Simulation summary

TlMnRhSe3 (R3m, No. 160), transition: Néel | r2SCAN linear response | θCW (linear response): -727 K
RuVO5 (C2/c, No. 15), transition: Néel | r2SCAN linear response | θCW (linear response): -572 K
KFeAs (P4/nmm, No. 129), transition: Néel | r2SCAN linear response | θCW (linear response): -708 K
Mn3Se4 (C2/m, No. 12), transition: Curie | r2SCAN linear response | θCW (linear response): 686 K | magnon bandwidth from linear-response theory: 141 meV | Dsw (linear response): 350 meV Å²
LuFeCo (Imma, No. 74), transition: Curie | r2SCAN linear response | θCW (linear response): 1630 K | magnon bandwidth from linear-response theory: 959 meV | Dsw (linear response): 819 meV Å²
LiMnAuAl (F-43m, No. 216), transition: Curie | r2SCAN linear response | θCW (linear response): 1357 K | magnon bandwidth from linear-response theory: 224 meV
barium monoferrite (Ama2, No. 40), transition: Néel | r2SCAN linear response | θCW (linear response): -1474 K | magnon bandwidth from linear-response theory: 182 meV | linear-response magnon speed: 54.8 km s⁻¹
MnNiGe (P-62m, No. 189), transition: Curie | PBE linear response | θCW (linear response): 683 K | magnon bandwidth from linear-response theory: 161 meV
K2NiPtF6 (P4/m), transition: Néel | PBE linear response | θCW (linear response): -687 K | magnon bandwidth from linear-response theory: 352 meV | linear-response magnon speed: 100.1 km s⁻¹
BaCoS2 (Cmcm, No. 63), transition: Néel | r2SCAN linear response | θCW (linear response): -603 K | magnon bandwidth from linear-response theory: 121 meV | linear-response magnon speed: 56.3 km s⁻¹
CsRbFe2Te4 (Cm, No. 8), transition: Néel | PBE+U linear response | θCW (linear response): -1232 K
KMn4Sb3 (P4/mmm, No. 123), transition: Néel | r2SCAN linear response | θCW (linear response): -1682 K | magnon bandwidth from linear-response theory: 95 meV
VWCl5 (Cm, No. 8), transition: Néel | r2SCAN linear response | θCW (linear response): -370 K
CaFeTc2O6 (P42/nmc, No. 137) | r2SCAN linear response | θCW (linear response): -547 K
Mn4P2Se (I-4m2, No. 119) | r2SCAN linear response | θCW (linear response): -2307 K
TiMnIr2 (Fm-3m, No. 225), transition: Curie | r2SCAN linear response | θCW (linear response): 419 K | magnon bandwidth from linear-response theory: 57 meV | Dsw (linear response): 142 meV Å²
CaFe2S4 (C2/c, No. 15), transition: Néel | r2SCAN linear response | θCW (linear response): -1832 K | magnon bandwidth from linear-response theory: 209 meV | linear-response magnon speed: 87.3 km s⁻¹
NbMoCl6 (C2, No. 5), transition: Curie | r2SCAN linear response | θCW (linear response): -410 K
manganese selenogallate (I-4, No. 82) | r2SCAN linear response | θCW (linear response): -40 K; vs measured: Curie-Weiss temperature = -23 K (give or take 2, by magnetic susceptibility, on a powder)
RbMnFeS3 (C2221), transition: Curie | r2SCAN linear response | θCW (linear response): -2849 K | magnon bandwidth from linear-response theory: 242 meV
Li2VO2F (C2/m), transition: Néel | r2SCAN linear response | θCW (linear response): -119 K | magnon bandwidth from linear-response theory: 207 meV | linear-response magnon speed: 34.2 km s⁻¹
CoMnS2 (Pmc21, No. 26), transition: Curie | r2SCAN linear response | θCW (linear response): -937 K
Ba2CrOsO6 (P63mc, No. 186), transition: Curie | r2SCAN linear response | θCW (linear response): -1029 K | magnon bandwidth from linear-response theory: 208 meV
Sr2Cu3O4Cl2 (I4/mmm), transition: Curie | r2SCAN linear response | θCW (linear response): -163 K
Sr2VTcO6 (Cmmm, No. 65), transition: Curie | r2SCAN linear response | θCW (linear response): -810 K
La2CuRhO6 (R-3), transition: Curie | r2SCAN linear response | θCW (linear response): 370 K | magnon bandwidth from linear-response theory: 432 meV | Dsw (linear response): 911 meV Å²
Ba2ReTcO6 (Fm-3m, No. 225), transition: Curie | r2SCAN linear response | θCW (linear response): -1085 K | magnon bandwidth from linear-response theory: 334 meV
V3O5(OH) (Cm), transition: Curie | PBE linear response | θCW (linear response): 1002 K | magnon bandwidth from linear-response theory: 668 meV | Dsw (linear response): 434 meV Å²
KLaRu2O6 (R32, No. 155), transition: Curie | r2SCAN linear response | θCW (linear response): 736 K | magnon bandwidth from linear-response theory: 420 meV | Dsw (linear response): 480 meV Å²
CaMn4Fe3O12 (Im-3), transition: Curie | PBE linear response | θCW (linear response): -441 K
Li2Cu2O3 (P4/mmm, No. 123) | r2SCAN linear response | θCW (linear response): -199 K
CsFeO2 (P212121, No. 19), transition: Néel | r2SCAN linear response | θCW (linear response): -1577 K | magnon bandwidth from linear-response theory: 190 meV | linear-response magnon speed: 61.5 km s⁻¹